Calculated properties

Zr2PdSb3 in No. 115 | r2SCAN | calculated electronic band gap: 0.00 eV
BaTiNiAs2 in No. 119, (100)-oriented surface, 6.0 Å thin film | vdW-DF-cx | calculated electronic band gap: 0.00 eV
A-type holmium oxide | HSE06 (remark: not the ground state) | calculated electronic band gap: 5.64 eV [observed: Ho2O3 (Ia-3): band gap = 5.42 eV]
SnGe3RuP4 in No. 1 | HSE06 | calculated electronic band gap: 1.73 eV
Cs2PbCl2Br2 in No. 139, (100)-oriented surface, 8.4 Å thin film | PBEsol | calculated electronic band gap: 2.71 eV
Ca6GaAl, thin (100)-oriented layer, thickness ≈ 13 Å, indexed as {110} in the underlying tetragonal cell | HSE06 | calculated electronic band gap: 0.00 eV
MgYAl4 in No. 71, (100)-oriented surface, 6.7 Å thin film | MS-B86bl | calculated electronic band gap: 0.00 eV
Rh3Cu7 in C2/m, (110) surface, 7.0 Å film | HSE06 | calculated electronic band gap: 0.00 eV
Rh6CoCuGa8 in No. 139 | r2SCAN | calculated electronic band gap: 0.00 eV
Ag5Cu2 in No. 12 | HSE06 | calculated electronic band gap: 0.00 eV
Cd2SSe in No. 59, (010)-oriented surface, 11.0 Å thin film | HSE06 | calculated electronic band gap: 0.87 eV
CsRbTe in No. 129 | GW (G₀W₀@HSE06) | calculated electronic band gap: 3.35 eV
Be3CdS4 in No. 215 | GLLB-SC | calculated electronic band gap: 5.22 eV
Ca3SiO in No. 74 | HSE06 | calculated electronic band gap: 0.62 eV [observed: band gap = 0.87 eV (powder, diffuse reflectance)]
RbGeF2Cl in No. 11, (010)-oriented surface, 9.0 Å thin film | r²SCAN-L | calculated electronic band gap: 3.86 eV
Hf3Ti2In3 in P63/mcm, (11-20) surface, 8.2 Å film | HSE12s | calculated electronic band gap: 0.00 eV
Hf3Nb2C3N2, thin (110)-oriented layer, thickness: approx. 9 Å, indexing: ordered cell, substitution: Ge for outermost C | HSE06 | calculated electronic band gap: 0.00 eV
MgTi4InN2 in No. 187, (11-20)-oriented surface, 6.1 Å thin film | r2SCAN | calculated electronic band gap: 0.00 eV
Ge2Bi2Se5 in No. 8, (010)-oriented surface, 8.6 Å thin film | HSE06 | calculated electronic band gap: 0.70 eV
Y2BiSbO6 in No. 146 | HSE06 (remark: doubtful) | calculated electronic band gap: 4.55 eV
YZnNiGe2 in No. 119, (100)-oriented surface, 4.0 Å thin film | HISS | calculated electronic band gap: 0.00 eV
Hf2N in Pnnm, (001) surface, 8.0 Å film | r2SCAN | calculated electronic band gap: 0.00 eV
MgTi5N6 in C2/m, (010) surface, 13.4 Å film | HSE06 | calculated electronic band gap: 0.00 eV
CaRhSi in P4/nmm, (100) surface, 14.3 Å film | r²SCAN+SOC | calculated electronic band gap: 0.00 eV